PBEsol gives ZrAg₂ (100) (I4/mmm, No. 139) (8.8 Å film) a WF of 4.07 eV. HSE06 predicts that a neutral Ac vacancy in a sheet of AcPtI (24-atom cell) (remark: doubtful) has a WF of 4.75 eV. PBEsol gives V₂Ni₁₃ (010) (P-1, No. 2) (11.4 Å film) a WF of 4.71 eV. N12 gives the (10-10) surface of La3FeGa3Ge2 (P-62m) (6.2 Å film) a WF of 2.89 eV. PBEsol gives the (110) surface of HfTiMoPd (P4mm) (4.6 Å film) a WF of 4.28 eV. HSE12+SOC gives Nb₃W₂Mo (110) (P4mm, No. 99) (9.0 Å film) a WF of 4.63 eV. HSE06 predicts that ordered Ta₀.₅Nb₀.₅C (11-20) (R3m, No. 160) (6.2 Å film) has a WF of 3.84 eV. PBEsol gives Pt₃Ag₂ (110) (I4/mmm, No. 139) (3.9 Å film) a WF of 5.34 eV. PBEsol gives MnFe₂Co₃ (010) (Cmmm, No. 65) (4.0 Å film) a WF of 4.98 eV. PBEsol predicts that the (010) surface of SrCaAuZn (Amm2) (6.5 Å film) has a WF of 3.19 eV. HSE06 predicts that AgCu₃Au₄Sn₄ (010) (C2/m, No. 12) (19.6 Å film) has a WF of 4.61 eV. PBEsol gives Pd₂Au₃Sn₂ (100) (C2/m, No. 12) (13.8 Å film) a WF of 4.69 eV. HSE06 predicts that the (110) surface of Nb2MoNi (P4/mmm) (9.1 Å film) has a WF of 4.45 eV. PBEsol predicts that cobalt (0001) (P6/mmm, No. 191) (5.6 Å film) has a WF of 4.41 eV. Experimentally, Co (hcp, P63/mmc) has a work function of 5.1 eV ((0001) face, 300 K, photoemission). rMS-RPBEl predicts that Ti₂Fe (110) (I4/mmm, No. 139) (8.3 Å film) has a WF of 3.93 eV. HSE06 predicts that a (11-20) film of TiV2C2 (about 7 Å thick (on the ordered crystal's own axes), with Mo for the outermost Ti) (remark: doubtful) has a WF of 3.85 eV. PBEsol gives Sc₂InS (11-20) (R-3m, No. 166) (5.3 Å film) a WF of 3.35 eV. HSE12s gives the (010) surface of BaCu2P4 (Fddd) (12.6 Å film) a WF of 3.66 eV. rMS-RPBEl gives La₂AgSn₂ (100) (P4/mbm, No. 127) (11.4 Å film) a WF of 2.53 eV. PBEsol predicts that a (110) slab of Mg₂YAg (about 7 Å thick, with Cd for the outermost Mg) has a WF of 3.69 eV. r2SCAN predicts that a (001) slab of Co₂Pt (about 11 Å thick, with Ni for the outermost Co) has a WF of 5.02 eV. PBEsol+D3(BJ) predicts that ordered InP₀.₅As₀.₅ (11-20) (P-6m2, No. 187) (5.8 Å film) has a WF of 5.08 eV. HISS+SOC gives SrPd₂Sb (100) (Pnma, No. 62) (11.6 Å film) a WF of 4.19 eV. r2SCAN predicts that tungsten diarsenide (010) (Cmc2₁, No. 36) (11.7 Å film) has a WF of 4.90 eV. HSE06 gives a (110) slab of Zr₃Se (about 8 Å thick) a WF of 3.19 eV. PBEsol predicts that Co₂Fe (101) (I4/mcm, No. 140) (5.1 Å film) has a WF of 4.50 eV. HSE06 gives the (010) surface of SnSi3CGe3 (Amm2) (12.3 Å film) a WF of 4.78 eV. BEEF-vdW gives Ni₂AuSn₄ (11-20) (R-3m, No. 166) (6.3 Å film) a WF of 4.53 eV. BEEF-vdW gives Sc₂ZrIn (100) (I4/mmm, No. 139) (13.1 Å film) a WF of 3.65 eV. PBEsol gives BaPdAgZn (11-20) (R3m, No. 160) (4.5 Å film) (remark: doubtful) a WF of 3.45 eV. r2SCAN gives a neutral missing S atom (site 3 of 6) in a sheet of TaSn₃S₆Se₂ (36-atom cell) (remark: doubtful) a WF of 5.08 eV. TM predicts that Sc₃SiSe₂ (010) (C2/c, No. 15) (11.4 Å film) has a WF of 3.80 eV.